{"compound": "monoclinic RbTlSe", "space_group": "C2/m", "method": "hybrid DFT (HSE06)", "calculated band gap [eV]": 1.80}
{"compound": "cubic Li4MgS3", "space_group": "P-43m", "method": "hybrid DFT (HSE06)", "calculated band gap [eV]": 1.80}
{"compound": "tetragonal Be2OF2", "space_group": "I-4m2", "method": "hybrid DFT (HSE06)", "calculated band gap [eV]": 10.04}
{"compound": "monoclinic CsRuNb2Te6", "space_group": "P2_1/m", "method": "hybrid DFT (HSE06)", "calculated band gap [eV]": 0.00}
{"compound": "orthorhombic Na3Ca(SO4)2F", "space_group": "Fmm2", "method": "hybrid DFT (HSE06)", "calculated band gap [eV]": 6.93}
{"compound": "tetragonal CuBS2", "space_group": "P-4m2", "method": "r2SCAN+rVV10", "calculated band gap [eV]": 0.87, "measured": "CuBS2 (I-42d): band gap = 3.61 eV (powder, UV-Vis diffuse reflectance)"}
{"compound": "LaLuO3", "space_group": "Pnma", "method": "DFT (r2SCAN)", "calculated band gap [eV]": 4.65, "measured": "optical gap = 5.6 eV (at an unstated temperature, on a single crystal)"}
{"compound": "monoclinic SrLaTiMoO6", "space_group": "P2_1", "method": "DFT (r2SCAN)", "calculated band gap [eV]": 0.48}
{"compound": "orthorhombic RbCoO2", "space_group": "P2_12_12_1", "method": "r2SCAN+U", "calculated band gap [eV]": 1.91}
{"compound": "hexagonal CdSO4", "space_group": "P6_222", "method": "hybrid DFT (HSE06)", "calculated band gap [eV]": 5.43}
{"compound": "orthorhombic PbSc2O4", "space_group": "Cmcm", "method": "DFT (PBEsol)", "calculated band gap [eV]": 2.23}
{"compound": "Eu2H3Cl", "space_group": "P-3m1", "method": "DFT (r2SCAN)", "calculated band gap [eV]": 0.22}